Computed values

Y5RuRh4 [P4/mmm] by r2SCAN -> worst-axis resistivity scaling figure of merit ρ0 × λ 18.7 ×10⁻¹⁶ Ω m²
TiNiPt3 [C2/m] by r2SCAN -> 3d orbital population per Ti atom (occupied states) 2.8, barycentre of the filled part of the Ti 3d band referenced to the Fermi energy -2.85 eV, 3d orbital population per Ni atom (occupied states) 8.8, barycentre of the filled part of the Ni 3d band referenced to the Fermi energy -1.92 eV, 5d orbital population per Pt atom (occupied states) 8.9, barycentre of the filled part of the Pt 5d band referenced to the Fermi energy -3.81 eV
CsErSnI6 [P312] by r²SCAN+rVV10 shifted to the HSE06 gap (remark: 4f levels left out) -> direct optical absorption onset E_onset at 1 μm⁻¹ 3.51 eV, computed excess of the optical onset over the energy gap 0.00 eV, direct optical absorption onset E_onset at 10 μm⁻¹ 3.60 eV, α at 589 nm (direct transitions only) 0.00 per μm, limiting efficiency of a 0.5-micrometre-thick solar cell based on the direct absorption spectrum 1.2 %
La4SiN2 [Cmcm] by r2SCAN -> electronic DOS at the Fermi energy 0.53 per eV per atom
KNaSO4 [P3m1] by r²SCAN shifted to the HSE06 gap -> ordinary index no at 589 nm (E ⊥ c) 1.54, refractive index at 589 nm for light polarized along c 1.55; vs measured: refractive index 1.49 (powder, at 589 nm, in the basal plane, grain immersion), refractive index 1.494 (powder, at 589 nm, along c, grain immersion)
ZnIn6Sb2 [P-62m] by r²SCAN+rVV10 -> plasma frequency 5.26 eV, RMS Fermi velocity 7.56 ×10⁵ m/s, ρλ 14.4 ×10⁻¹⁶ Ω m², lowest free-carrier plasma energy 4.92 eV, plasma frequency along the direction where it is highest 5.42 eV, best-axis ρλ 13.6 ×10⁻¹⁶ Ω m²
Ac2CuOsO8 [P-1] by r2SCAN -> net spin moment 0.00 Bohr magnetons per atom
TaVMoO6 [P-31c] by HSE06 -> computed lowest direct bandgap 1.10 eV
Ni2Pt [Cmcm] by r2SCAN -> Ni-3d N(EF) per eV per Ni atom 1.26, Pt-5d N(EF) per eV per Pt atom 0.72
Ba3Mg4Au4 [I-43m] by r2SCAN -> 5p orbital population per Ba atom (occupied states) 6.0, barycentre of the filled part of the Ba 5p band referenced to the Fermi energy -14.42 eV, 5d orbital population per Au atom (occupied states) 9.9, barycentre of the filled part of the Au 5d band referenced to the Fermi energy -4.78 eV
RbHgCl2F [P21/m] by r²SCAN+rVV10 -> energy separation between the two highest valence bands 0.00 eV
Hf3RhIr2Al3 [P-62m] by r2SCAN -> computed band gap 0.00 eV
Ti4Mo3Cu [Pmmm] by r2SCAN -> electronic DOS at the Fermi energy 0.99 per eV per atom
Ti13S24 [P-1] by r2SCAN -> enthalpy of formation -1.54 eV per atom
CsCaTmBr6 [P312] by r²SCAN+rVV10 -> electron DOS effective mass 6.5 m₀, conduction-band effective DOS at room temperature 4.2e+20 cm⁻³, energy of the next conduction band above the lowest one 0.01 eV, valence-band hole effective mass 5.5 m₀, m*_DOS,h 12 m₀, hole effective density of states (Nv) at room temperature 1e+21 cm⁻³
Gd2(BO3)F3 [P21/c] by r2SCAN -> 5d orbital population per Gd atom (occupied states) 1.0, barycentre of the filled part of the Gd 5d band referenced to the valence band edge Ev -3.50 eV, 4f orbital population per Gd atom (occupied states) 7.1, barycentre of the filled part of the Gd 4f band referenced to the valence band edge Ev -2.37 eV, 2p orbital population per B atom (occupied states) 1.0, barycentre of the filled part of the B 2p band referenced to the valence band edge Ev -4.44 eV
Rb3RhF7 [Cm] by r2SCAN -> electron DOS effective mass 15 m₀, conduction-band effective DOS at room temperature 1.5e+21 cm⁻³, separation between the lowest conduction band and the next one of the same spin 2.48 eV, energy separation to the opposite-spin conduction band minimum 2.28 eV, valence-band hole effective mass 19 m₀, m*_DOS,h 8.3 m₀
Sc2SnSe4 [Fd-3m] by r²SCAN+rVV10 -> enthalpy of formation -1.45 eV per atom
Pt2Ag4Au5 [C2/m] by r2SCAN -> first-neighbor distance r(Pt–Pt) 2.78 Å, first-neighbor distance r(Pt–Ag) 2.84 Å, first-neighbor distance r(Au–Au) 2.85 Å, first-neighbor distance r(Ag–Au) 2.86 Å, first-neighbor distance r(Ag–Ag) 2.87 Å
Y4SiSe3 [Cmmm] by r2SCAN -> avg. Im ε_inter for λ from 800 to 2500 nm 5.6
YIrZn [P-62m] by r2SCAN -> electric field gradient Vzz at Y -3.14 ×10²¹ V/m², asymmetry parameter of the electric field gradient at Y 0.68, electric field gradient Vzz at Zn -2.11 ×10²¹ V/m², asymmetry parameter of the electric field gradient at Zn 0.68, magnitude of the Zn quadrupole coupling constant 6.22 MHz, highest zero-field quadrupole resonance frequency of the Zn nuclei 1.74 MHz
NiPd2Te4 [C2/m] by r2SCAN -> first-neighbor distance r(Ni–Te) 2.64 Å, first-neighbor distance r(Pd–Te) 2.71 Å
Sc3CoAg [Fmmm] by r2SCAN -> worst-axis resistivity scaling figure of merit ρ0 × λ 31.5 ×10⁻¹⁶ Ω m²
CaCoGa2 [R-3m] by r2SCAN -> magnitude of the Co quadrupole coupling constant 44.4 MHz, highest zero-field quadrupole resonance frequency of the Co nuclei 9.42 MHz, electric field gradient Vzz at Ga 9.76 ×10²¹ V/m², asymmetry parameter of the electric field gradient at Ga 0.03, magnitude of the Ga quadrupole coupling constant 40.3 MHz, highest zero-field quadrupole resonance frequency of the Ga nuclei 20.2 MHz